With mBJ, we obtain for ScZnAlO4 (R3m) a computed smallest direct gap of 4.884 eV. Calculations on InAlP2 (R3m) (+3% biaxial strain in the (11-20) plane) with GW (G0W0@HSE06) yield a computed smallest direct gap of 1.906 eV. As measured, In0.5Al0.5P (zincblende random alloy, F-43m) has a smallest direct gap of 2.6 eV (film, low-temperature optical absorption). Calculations on wurtzite AlP (P6_3mc) (-1% equibiaxial strain in (0001)) with LDA yield a computed smallest direct gap of 2.514 eV. Experiment gives unstrained AlP (zincblende, F-43m) a smallest direct gap of 3.62 eV (298 K). Calculations on K2PtS2 (Cmc2_1) (under 3 GPa pressure) with r2SCAN yield a computed smallest direct gap of 2.061 eV. With LDA, we obtain for zinc-blende ZnSe (F-43m) (+2.25% uniaxial strain along [110], other dimensions held) a computed smallest direct gap of 0.898 eV. In experiments on ZnSe (F-43m), the band gap is 2.7 eV (p-type). With HSE06+D3, we obtain for h-GaTe (under uniaxial strain of +2.4% in the [1-100] direction, other dimensions fixed) a computed smallest direct gap of 1.246 eV, an energy relative to the unstrained cell of 3.912 meV/atom and a uniaxial stress, positive in tension of 1.727 GPa. As measured, GaTe (P63/mmc) has a smallest direct gap of 1.45 eV (film, optical transmission). Calculations on hexagonal LiIO3 (under 10 GPa pressure) with LDA yield a computed smallest direct gap of 2.702 eV. With HSE06, we obtain for Sr3BAsO3 (P6_3/mmc) a computed smallest direct gap of 2.959 eV. With HSE06, we obtain for AlB3N4 (Pm) (-0.5% strain applied along the [001] axis) a computed smallest direct gap of 4.959 eV. With HSE06+D3, we obtain for C2F4 (P2_1/c) (under 4 GPa pressure) a computed smallest direct gap of 6.915 eV. Calculations on smithsonite (ZnCO3) (R-3c) (-3% biaxial strain in the (11-20) plane, other dimensions held) with LDA yield a computed smallest direct gap of 4.627 eV. Calculations on Ti3Pt3Ge2Si (P3m1) with HSE06 yield a computed smallest direct gap of 2.179 eV. With evGW0@PBEsol, we obtain for NaIn2GaCl4 (P2/m) a computed smallest direct gap of 2.407 eV. Calculations on Ba5Sb2OTe (P4/mmm) with HSE06 yield a computed smallest direct gap of 1.097 eV. With r2SCAN, we obtain for BeCdSSe (Pmm2) a computed smallest direct gap of 2.034 eV. With EV93, we obtain for Al3NP2 (P3m1) (-3% biaxial strain in the (0001) plane, other dimensions held) a computed smallest direct gap of 0.345 eV. With HSE06, we obtain for SnSi3Ge6 (Cm) (+2.25% shear strain between [010] and [100]) a computed smallest direct gap of 1.178 eV, an energy relative to the unstrained cell of 1.578 meV/atom and a shear stress of 0.974 GPa. With HSE12, we obtain for Ag2AuTlTiSe4 (P-42m) (in the unit cell of Ag2AuTlTiS4) a computed smallest direct gap of 2.902 eV. With B3LYP, we obtain for Sr2Sc2O5 (P4/mmm) a computed smallest direct gap of 3.870 eV. Calculations on Ga8P7As (R3m) (on the lattice of Al8P7As) with HSE06 yield a computed smallest direct gap of 2.136 eV. Calculations on BaPbSe2 (R-3m) with optB88-vdW yield a computed smallest direct gap of 1.645 eV. Calculations on Sc4La3BiO12 (P1) (+2% (001) biaxial strain, out-of-plane dimension fixed) with CAM-B3LYP yield a computed smallest direct gap of 7.718 eV. Calculations on Ca3Ga2O6 (I4/mmm) (under 6 GPa pressure) with GW (G0W0@PBEsol) yield a computed smallest direct gap of 4.509 eV. Calculations on HfTiN2S (I4mm) (+0.5% equibiaxial strain in (001)) with LC-ωPBE+SOC yield a computed smallest direct gap of 6.472 eV, an energy relative to the unstrained cell of 0.683 meV/atom and a mean in-plane stress, positive in tension of 1.210 GPa.